Simulation summary

With PBEsol, we obtain for Cs$_2$Po$_5$ (C2/m) an atomic volume of 44 A^3/atom.
Calculations on LaCr$_2$Ge$_2$C (P4/mmm) with MACE-MPA-0 (machine-learned potential) yield an atomic volume of 15 A^3/atom.
Calculations on Cd2HgTe3 (Cc) with Stillinger-Weber (force field) yield an atomic volume of 34 A^3/atom.
With PBEsol, we obtain for Pt12Si3Ge (Cm) an atomic volume of 15 A^3/atom.
With MS1, we obtain for YBiV2O8 (I-4m2) an atomic volume of 14 A^3/atom.
Calculations on Ba$_4$Sr$_8$Mg$_3$In intermetallic (I4mm) with PBEsol yield an atomic volume of 45 A^3/atom.
With r2SCAN, we obtain for ordered Mg$_{0.5}$Zn$_{0.5}$S (I-42d) an atomic volume of 21 A^3/atom.
Calculations on Ti2Ru3Ga (P-3m1) with PBEsol yield an atomic volume of 14 A^3/atom.
Calculations on the hafnium tantalum niobium nitride Hf$_4$TaNb$_3$N$_4$ (I4mm) with HSE06 yield an atomic volume of 14 A^3/atom.
With PBEsol, we obtain for hexagonal La2O3 (P-3m1) an atomic volume of 16 A^3/atom. Measurements on La2O3 (Ia-3) find a volume of 18.62 Å³/atom (diffraction).
Calculations on Sr$_8$RhAu$_2$ intermetallic (C2/m) with PET-MAD-S 1.6 (machine-learned potential) yield an atomic volume of 41 A^3/atom.
Calculations on the bismuth molybdenum tungsten oxide Bi$_4$MoWO$_{12}$ (C2) with PBEsol yield an atomic volume of 14 A^3/atom.
Calculations on Ti$_2$CSn (C2/m) with HSE06 yield an atomic volume of 15 A^3/atom.
With HSE06, we obtain for ordered Sn$_{0.6}$Si$_{0.1}$Ge$_{0.3}$ (Imm2) an atomic volume of 30 A^3/atom.
Calculations on Al$_3$BAs$_2$P$_2$ (Cm) with PET-MAD-S 1.6 (machine-learned potential) yield an atomic volume of 19 A^3/atom.
With r2SCAN+rVV10, we obtain for Y$_8$FeGa$_2$ intermetallic (C2/m) an atomic volume of 26 A^3/atom.
Calculations on ordered FrCl$_{0.4}$I$_{0.6}$ (C2/m) with r2SCAN yield an atomic volume of 55 A^3/atom.
Calculations on La6GeTe5 (C2/m) with MACE-MPA-0 (machine-learned potential) yield an atomic volume of 34 A^3/atom.
With r2SCAN, we obtain for Th$_4$Cu$_3$AgAs$_4$O$_4$ (I-42m) an atomic volume of 17 A^3/atom.
Calculations on ordered Ba$_{0.5}$Ca$_{0.5}$As (P-6m2) with r2SCAN yield an atomic volume of 32 A^3/atom.
Calculations on ordered GaTe$_{0.5}$S$_{2.5}$ (P1) with r2SCAN (remark: doubtful: two programs disagree under PBEsol) yield an atomic volume of 26 A^3/atom.
With GFN1-xTB (tight binding), we obtain for PbBi$_2$Te$_3$Se (Pm) an atomic volume of 29 A^3/atom.
Calculations on the lutetium scandium oxide LuScO$_2$ (R-3m) with r2SCAN+rVV10 yield an atomic volume of 16 A^3/atom.
With MACE-MPA-0 (machine-learned potential), we obtain for Pt2Pd7 (P-31m) an atomic volume of 15 A^3/atom.
Calculations on the barium chromium sulfide BaCrS$_2$ (P4/nmm) with r2SCAN yield an atomic volume of 24 A^3/atom.
With PET-OMat-S (machine-learned potential), we obtain for InAlS2 (C2) (remark: doubtful: it relaxed to a cell whose proportions differ from the given one's by over 8%) an atomic volume of 31 A^3/atom.
With r2SCAN, we obtain for W2Mo9 (C2/m) an atomic volume of 16 A^3/atom.
Calculations on SrCdAsI (R-3m) with rVV10 yield an atomic volume of 33 A^3/atom.
With r2SCAN+D3(BJ), we obtain for Bi$_5$SbS$_2$Te$_7$ (Cm) an atomic volume of 33 A^3/atom.
Calculations on KRb2Pb2Cl8 (P-1) with r2SCAN yield an atomic volume of 42 A^3/atom.
With HSE06, we obtain for the barium platinum sulfide Ba$_6$PtS$_5$ (C2/m) an atomic volume of 33 A^3/atom.
With HSE06, we obtain for Ti$_4$Zn$_2$Al$_3$Ga$_3$ intermetallic (Cm) an atomic volume of 15 A^3/atom.